Simulation summary

## Mg₄ZnS₅ (No. 160), on the lattice of Mg4ZnSe5
DD-RSH-CAM+SOC results
theoretical band gap: 4.12 eV

## CsRb2Au3Sb2 (R-3m), on the lattice of CsRb2Au3As2
DD-r2SCANH results
theoretical smallest direct gap: 1.773 eV

## InAl₃P₃Sb (No. 25), -3% biaxial strain in the (001) plane
r2SCAN+rVV10 results
volume: 22.9 Å³ per atom

## L12 TiRh₃, +1.5% uniaxial strain along [001]
PBEsol results
density of states within about 0.2 eV of the Fermi level: 0.921 states/eV per atom
mean Fermi velocity: 4.069 10⁵ m/s
energy relative to the unstrained cell: 2.495 meV/atom
uniaxial stress, positive in tension: 3.877 GPa

## MgCd₂ZnTe₄ (No. 8)
r²SCAN results
mean electron mass: 0.13 electron masses

## zinc gallium selenide (ZnGa₂Se₄) (No. 111)
HSE06 results
theoretical smallest direct gap: 2.149 eV
experiment: ZnGa2Se4 (defective stannite, I-42m): band gap 2.32 eV (single crystal, 298 K, optical absorption)

## pyrite-type SiN₂, +1.5% uniaxial strain along [110]
LDA results
theoretical smallest direct gap: 5.448 eV

## MgTiRuIr (No. 44)
AM05 results
theoretical band gap: 0.00 eV